Simulation summary

## TiHf$_2$GeO$_8$ in No. 21, fixed Hf$_2$SnGeO$_8$ cell
GW (G0W0 from PBEsol) results
computed band gap: 4.74 eV

## LN-type zinc metatitanate, -0.8% [1$\bar{1}$00] uniaxial strain
r2SCAN results
cell length a: 5.057 Å
length of lattice vector c: 13.78 Å
ρ: 5.235 g/cc
average distance from each atom to its closest neighbor: 1.886 Å
shortest O–X distance (X in the first shell): 1.852 Å
longest O bond length in the first coordination shell: 2.251 Å
observed: unstrained ZnTiO3 (R3c): a = 5.095, c = 13.718 Å (powder X-ray diffraction); unstrained ZnTiO3 (R-3): density = 5.16 g/cm³

## Hg$_4$ZnSSeTe$_3$ in No. 8
r2SCAN results
average Hg-site bond length (4 nearest neighbors): 2.770 Å

## V$_2$O in No. 164, fixed Ti$_2$O cell
PBEsol+DMFT results
largest long-lived d-shell local moment in the paramagnetic state: 1.033 Bohr magnetons
highest instantaneous on-site magnetic moment of the d electrons: 2.161 Bohr magnetons
effective mass enhancement: 2.346

## VMoS$_2$Se$_2$ in No. 156
r2SCAN results
computed band gap: 0.00 eV

## Y$_2$MgF$_8$ in No. 12, +1.5% [010] uniaxial strain
PET-OMat-S (machine-learned potential) results
mean atomic volume: 13.5 Å³ per atom

## GaZnHfMg in No. 47, biaxially strained by +0.75% in the (010) plane
r2SCAN+SOC results
mean atomic volume: 17.5 Å³ per atom

## Ni$_2$PdRuGe$_2$ in No. 99
MACE-MPA-0 (machine-learned potential) results
mean atomic volume: 13.4 Å³ per atom